Simulation summary

With PET-OMat-S (machine-learned potential), we obtain for TaNbP2 in Imm2 a volume of 16 Å³/atom.
With DFT (PBEsol), we obtain for Ti2W5 in Fmmm (-0.75% uniaxial strain along [001]) a lattice constant a of 3.151 Å, a lattice constant b of 4.496 Å, a lattice constant c of 30.89 Å, a density of 15.40 g/cm³, a mean distance to the nearest neighbour of 2.703 Å and a shortest distance from W to its first shell of neighbours of 2.697 Å.
With DFT (PBEsol), we obtain for trigonal Ge₇C in P3m1 a volume of 20 Å³/atom.
With PBE+D3, we obtain for rutile-type SiO₂ a volume of 8 Å³/atom. In experiments on SiO2 (P42/mnm), the volume is 7.79 Å³/atom (diffraction).
With DFT (PBEsol), we obtain for a sheet of Mg4I5Br3 (+1.5% biaxial strain in its plane) an electron affinity of 2.8 eV.
With DFT (PBEsol), we obtain for a sheet of AsSbSTe₂ a mean electron mass of 0.09 m_e.
With DFT (PBEsol), we obtain for orthorhombic Co₃Pd in Imm2 (-3% [100] uniaxial strain, lateral dimensions fixed) a density of states within about 0.2 eV of the Fermi level of 0.877 states/eV per atom, a mean Fermi velocity of 3.417 10⁵ m/s, a spin polarisation near the Fermi level of -69.01 %, a largest spin moment on one atom of 1.716 μB and a uniaxial stress, positive in tension of -13.72 GPa.
With SCAN, we obtain for orthorhombic ordered W₀.₅Mo₀.₅O₃ in Imma ((100)-plane biaxial strain: +1%) a computed smallest direct gap of 0.442 eV.
With DFT (PBE), we obtain for tetragonal Fe₂Ni in I4/mmm (initial symmetry I4/mmm) (remark: doubtful) a spin polarisation near the Fermi level of -52.32 %.
With GW (G₀W₀@PBE), we obtain for CdI2-type SnSe₂ ((0001)-plane biaxial strain: +2.4%) (remark: doubtful: the step to a band edge, which was taken from another method's bands, may not hold here) a computed band gap of 0.5 eV. Experiment gives unstrained SnSe2 (P-3m1) a band gap of 1.03 eV.
Calculations on CsTlF3 in Fm-3m with DFT-LDA yield a computed band gap of 1.6 eV.
Calculations on monoclinic YScSi₂O₇ in C2 ((001)-plane biaxial strain: +2.4%) with DFT (r2SCAN) yield a lattice constant a of 6.877 Å, a lattice constant b of 8.888 Å, a lattice constant c of 4.579 Å, a density of 3.670 g/cm³, a mean distance to the nearest neighbour of 1.732 Å and a shortest distance from Sc to its first shell of neighbours of 2.139 Å.